| compound | space group | system | experimental value | theory | result |
|---|---|---|---|---|---|
| V2CO | P63/mmc | - | - | r2SCAN | lattice constant a 2.939 Å; lattice constant c 9.766 Å; density 5.904 g/cm³; mean distance to the nearest neighbour 2.042 Å; shortest distance from V to its first shell of neighbours 1.988 Å; longest distance from V to its first shell of neighbours 2.203 Å |
| TbPtC₂ | Amm2 | -2% uniaxial strain along [100] | - | PBEsol | lattice constant a 3.521 Å; lattice constant b 4.711 Å; lattice constant c 6.433 Å; density 11.77 g/cm³; mean distance to the nearest neighbour 1.879 Å; shortest distance from C to its first shell of neighbours 1.375 Å |
| CH3Cl3Sn | Pnma | at 2 GPa | CH3Cl3Sn (Pnma): a = 6.411, b = 9.564, c = 10.637 Å (293 K, diffraction, on the paper's own axes) | HSE06+D3 | lattice constant a 6.092 Å; lattice constant b 9.179 Å; lattice constant c 9.983 Å; density 2.857 g/cm³; mean distance to the nearest neighbour 1.676 Å; shortest distance from H to its first shell of neighbours 1.084 Å |
| Fe2IrAl3 | P4/mmm | - | - | r2SCAN | lattice constant a 2.916 Å; lattice constant c 8.595 Å; density 8.742 g/cm³; mean distance to the nearest neighbour 2.493 Å |